First-principles data

DFT (PBEsol) gives BaSrZr2O6 (Imm2) a ΔE_f of -3.41 eV per atom. hybrid DFT (HSE06) gives In₄P₃As (No. 38) a calculated band gap E_g of 0.96 eV. HSE06@PBE gives Zn2SSe (R3m) a calculated smallest valence-to-conduction band gap at the same k-point of 2.590 eV. revPBE gives Na₂NiF₆ (No. 225) a calculated smallest valence-to-conduction band gap at the same k-point of 1.410 eV. Measurements on GeBi2Te4 (R-3m) find a volume of 29.61 Å³/atom (diffraction). rev-vdW-DF2 gives GeBi₂Te₄ (No. 166) a volume of 32.5 A^3/atom. BLYP predicts that TiVO4 (R-3m) has a DOS within ~0.2 eV of E_F of 0.518 states/eV per atom, a spin polarization ratio near the Fermi energy of 100 % and a max. atomic spin moment m_s of 1.033 Bohr magnetons. GFN1-xTB (tight binding) predicts that GeSi₃ (No. 44) (+1.5% biaxial strain in the (010) plane) has a volume of 23.1 A^3/atom. PBE+U gives PtMnFeO4 (Imma) a max. atomic spin moment m_s of 4.550 Bohr magnetons. DFT (r2SCAN) gives YAgCr₂O₆ (No. 31) a max. atomic spin moment m_s of 2.550 Bohr magnetons. Experimentally, CdSbS2Br (C2/m) has a = 12.938 Å (293.15 K, X-ray diffraction, on the paper's own axes). DFT (r2SCAN) predicts that CdSbS₂Br (No. 12) (-1.5% uniaxial strain along [100]) has a lattice constant a of 12.87 angstrom, a b of 3.955 angstrom, a lattice constant c of 9.858 angstrom, a D_calc of 5.008 g/cc, a nearest-neighbor distance averaged over all atoms of 2.605 angstrom and a minimum first-shell distance around S of 2.484 angstrom. RPBE+D4 predicts that cubic aluminum monophosphide has a volume of 19.9 A^3/atom. LAK predicts that InAl₃As₃Sb (No. 46) has a ΔE_f of -0.43 eV per atom. GW (G0W0 from LDA) predicts that Al₃P₂As (No. 156) (-2.4% uniaxial strain along [0001]) has a calculated smallest valence-to-conduction band gap at the same k-point of 2.769 eV. revPBE gives L12 TiNi₃ a mean Fermi velocity ⟨v_F⟩ of 2.468 10⁵ m/s. DFT (r2SCAN) gives a 2D form of MoS₂ (molybdenum(IV) sulfide) (+1% uniaxial strain along a shortest lattice vector) a calculated band gap E_g of 1.66 eV. Experimentally, HfCo (Pm-3m) has a volume of 15.84 Å³/atom (diffraction). SCAN predicts that B2 HfCo (No. 221) (remark: not the ground state) has a volume of 15.5 A^3/atom.